{"formula": "monoclinic LiMnO2", "sg": "P2/c", "case": "at p = 4 GPa", "xc": "PBE", "hole mass (harmonic mean over directions) [m_e]": 0.814, "largest spin moment on one atom [μB]": 3.417, "expt.": "LiMnO2 (Pmmn) at ambient pressure: ordered moment = 3.69 μB (for Mn, 11 K, neutron powder diffraction)"}
{"formula": "orthorhombic ordered Hf0.25Zr0.25Ti0.5O2", "sg": "C222", "xc": "PBE0", "calculated band gap [eV]": 4.43}
{"formula": "hexagonal SrTiO3", "sg": "P63/mmc", "case": "uniaxial strain ∥ [1-100]: -1%", "xc": "PBEsol", "calculated smallest direct gap [eV]": 1.888, "expt.": "unstrained SrTiO3 (cubic perovskite, Pm-3m): smallest direct gap = 3.75 eV"}
{"formula": "monoclinic In2Ga3AlAs6", "sg": "Cm", "case": "+1% equibiaxial strain in (001)", "xc": "HSE06", "calculated smallest direct gap [eV]": 0.921}